Simulation summary

AgCu₃Al₆ (P3m1) was studied in PET-OMat-S (machine-learned potential), where its modulus of rigidity (Hill average) equals 28.10 GPa, its Hill-averaged Young's modulus equals 76.60 GPa, its single-crystal elastic constant C11 equals 141.0 GPa, its single-crystal elastic constant C12 equals 83.75 GPa, its single-crystal elastic constant C13 equals 55.67 GPa and its single-crystal elastic constant C33 equals 166.8 GPa.
Within DFT (PBEsol), Al₂TiO₅ (Pnnm) (at 20 GPa) (remark: doubtful) is found to have a hole effective mass mh* harmonically averaged over directions of 2.725 m_e.
TaNb₃Ni₈ (P3m1) was studied in WC, where its N(E) within ~0.4 eV of EF equals 1.322 states/eV per atom.
Within PET-OMat-S (machine-learned potential), Ta₂Mo₃ (I4/mmm) is found to have a lowest zone-center optical phonon frequency (negative if imaginary) of 88.42 cm⁻¹.
Within SevenNet-0 (machine-learned potential), MnRu₃ (Pmmn) is found to have a bulk modulus of 277 GPa.
Within OFR2, Ag4Fe2Sn2Se7S (Pm) (at 4 GPa) is found to have a magnetic moment per atom of 0.00 Bohr magnetons per atom.
Within PET-OMAD-S (machine-learned potential), Ba₂GeSe₄ (P2₁/m) (+3% biaxial strain in the (100) plane, other dimensions held) is found to have a total energy per atom referenced to zero strain of 10.54 meV per atom and a mean in-plane stress σ∥ (positive = tensile) of 1.704 GPa.
Within r2SCAN meta-GGA, Ge2SnCl7F (Cm) is found to have a calculated minimum direct band gap of 2.169 eV.
Zr₈CuNiGa₂ (P422) was studied in r2SCAN meta-GGA, where its formation energy equals -0.35 eV/atom.
Within DFT (PBEsol), TiNb₂Mn₃ (P4/mmm) (+2.4% uniaxial strain along [001]) is found to have a cell volume per atom of 13.6 A^3/atom.
Within r²SCAN+D3(BJ), C₁₀H₈N₂S (P-1) is found to have a cell volume per atom of 10.0 A^3/atom. Experimentally, it has a volume of 10.49 Å³/atom (120 K, diffraction).
C₃H₆O (P2₁/c) (at 3 GPa) was studied in r²SCAN+D3(BJ), where its a-axis lattice constant equals 8.877 Å, its unit-cell parameter b equals 3.730 Å, its lattice constant c equals 8.437 Å, its density equals 1.397 g/cm3, its average nearest-neighbor distance equals 1.104 Å and its shortest O nearest-neighbour distance equals 1.217 Å. As measured, C3H6O (P21/c) has a = 9.464, c = 8.939 Å (3 K, neutron powder diffraction, on the paper's own axes).
TlGaSSe (P3m1) was studied in AK13 (remark: doubtful), where its average high-frequency dielectric constant equals 7.525 and its orientationally averaged refractive index in the long-wavelength limit equals 2.743.
TiNbN2 (P4/mmm) (-0.8% biaxial strain in the (001) plane) was studied in DFT-LDA (remark: doubtful), where its total energy per atom referenced to zero strain equals 3.395 meV per atom.
Within rev-vdW-DF2, NbOBr₂ (C2/m) is found to have a cell volume per atom of 22.8 A^3/atom.
Within PET-OMat-S (machine-learned potential), In₂AsB₂P₅ (I-4m2) (remark: doubtful: it relaxed to a cell whose proportions differ from the given one's by over 8%) is found to have a lowest zone-center optical phonon frequency (negative if imaginary) of -29.41 cm⁻¹.